Computed values

C2N4O4S3 in #15, (001) in-plane biaxial strain of -1% | r²SCAN+D3(BJ) | V/N: 14.7 Å³/atom; vs measured: unstrained C2N4O4S3 (C2/c): volume = 15.61 Å³/atom (293 K, diffraction)